{"formula": "body-centered tetragonal indium", "xc": "DFT-PBEsol", "volume [Å³ per atom]": 25.6, "measured": "volume 25.49 Å³/atom (diffraction)"}
{"formula": "orthorhombic diindium pentatelluride", "sg": "No. 36", "xc": "rev-vdW-DF2", "remark": "doubtful", "hole mass (harmonic mean over directions) [m_e]": 0.354}